DFT results

Crystal & Space group & System & Theory & Remark & Result & measured \\
\hline
Pt12CuNi2 & I4/m, No. 87 & - & EAM (force field) & - & C44 96.35 GPa; νH 0.378; longitudinal wave velocity of the polycrystalline aggregate 4.335 km s⁻¹; polycrystalline shear wave velocity 1.922 km s⁻¹; Debye temperature from elastic constants 267.1 K & - \\
phosphorus trifluoride & Ama2, No. 40 & (100) plane strained biaxially by -1.5% & HSE06+D3 & - & largest P–ligand distance in the first coordination shell 1.579 Å; relative change in the (100) interplanar spacing 0.948 % & - \\
Ba3IrO6 & C2/m, No. 12 & - & PBEsol0 & - & calculated energy gap 2.33 eV & - \\
BeCdSiO4 & I-4, No. 82 & keeping the BeCdGeO4 lattice & r2SCAN meta-GGA & - & electron effective mass 0.43 mₑ & - \\
fcc iron & Fm-3m, No. 225 & -1.5% uniaxial deformation along [110] & r2SCAN meta-GGA & - & density 7.575 g/cm3; mean distance to the closest neighbouring atom 2.446 Å; largest Fe–ligand distance in the first coordination shell 2.644 Å; mean transverse normal strain 1.430 % & unstrained Fe (γ, fcc, Fm-3m): density 7.65 g/cm³ (high-temperature phase) \\
AgCu2SbSe4 & I-42m & - & SevenNet-l3i5 (machine-learned potential) & - & mean atomic volume 24.9 Å³ per atom & - \\
ZnAl5 & Cmmm & - & SevenNet-0 (machine-learned potential) & - & bulk modulus 70 GPa & - \\
Zr3GeO8 & I-42m, No. 121 & +0.8% uniaxial deformation along [001] & PET-OMAD-S (machine-learned potential) & - & mean atomic volume 10.9 Å³ per atom & unstrained Zr3GeO8 (I-42m): volume 10.91 Å³/atom (diffraction) \\
Zn2HgTe3 & P1, No. 1 & -1.2% uniaxial deformation along [001] & r2SCAN meta-GGA & - & largest Hg–ligand distance in the first coordination shell 3.208 Å; mean transverse normal strain 0.465 % & - \\
CsGaTe2 & Ama2, No. 40 & - & PET-MAD-S 1.6 (machine-learned potential) & - & ΔEf -0.87 eV atom⁻¹ & - \\
magnesium nitride & P-3m1, No. 164 & (11-20) plane strained biaxially by +1.5% & r2SCAN meta-GGA & - & calculated energy gap 2.22 eV & unstrained Mg3N2 (anti-bixbyite, Ia-3): band gap 2.8 eV \\
AuPbTeF & P4/nmm, No. 129 & - & r2SCAN meta-GGA & - & ΔEf -1.00 eV atom⁻¹ & - \\
Ba3Ta2CrO9 & P-3m1 & -2% uniaxial strain along [0001] & r2SCAN+rVV10 & - & mean atomic volume 13.0 Å³ per atom & - \\
TaWSi2C4 & P3m1, No. 156 & - & r2SCAN meta-GGA & - & calculated energy gap 0.00 eV & - \\
Ni2Pd2Au3In2 & P1, No. 1 & P1-type ordering & r2SCAN+rVV10 & - & electronic DOS in a window of about ±0.4 eV centered on the Fermi energy 0.493 states/eV per atom & - \\
FeCo3Au3 & Cm, No. 8 & - & r2SCAN meta-GGA & - & magnetic moment per atom 1.24 μ_B/atom & - \\
RaSr2PdO5 & Immm, No. 71 & +1.6% uniaxial deformation along [010] & r2SCAN meta-GGA & - & lattice constant a 3.981 Å; unit-cell parameter b 6.129 Å; c lattice constant 11.67 Å; density 6.854 g/cm3; mean distance to the closest neighbouring atom 2.239 Å; minimum first-shell distance around Ra 2.993 Å & - \\
Nb4CrMn3 & P4/mmm, No. 123 & - & PET-OMat-S (machine-learned potential) & - & G_Hill 78.86 GPa; modulus of elasticity (Hill average) 209.6 GPa; C11 368.2 GPa; C12 123.3 GPa; C13 121.9 GPa; C33 366.5 GPa & - \\
BaPdSn2 & Pnma, No. 62 & - & r2SCAN meta-GGA & - & density 7.369 g/cm3; mean distance to the closest neighbouring atom 2.924 Å; lattice constant a 8.904 Å; unit-cell parameter b 7.498 Å; c lattice constant 6.497 Å; d_min(Pd–any atom) 2.790 Å & - \\
rhombohedral LAO & R-3c, No. 167 & - & vdW-DF2 & - & calculated energy gap 4.04 eV & band gap 5.6 eV (perovskite) \\
zinc-blende cobalt mononitride & - & (110) plane strained biaxially by -2% & HSE06 hybrid DFT & - & electronic DOS in a window of about ±0.2 eV centered on the Fermi energy 0.532 states/eV per atom; Fermi velocity averaged over the Fermi surface 6.643 10⁵ m/s & - \\
I & I4/mmm & - & HSE06+D3(BJ) & - & electronic DOS in a window of about ±0.2 eV centered on the Fermi energy 0.370 states/eV per atom; Fermi velocity averaged over the Fermi surface 16.26 10⁵ m/s & - \\
W3S2Se2Te2 & P3m1 & - & CAM-B3LYP & doubtful: the step to a band edge, which was taken from another method's bands, may not hold here & calculated direct band gap 4.538 eV & - \\
CaBeNH & P3m1, No. 156 & - & PBEsol+D3(BJ) & - & electron effective mass 0.51 mₑ & - \\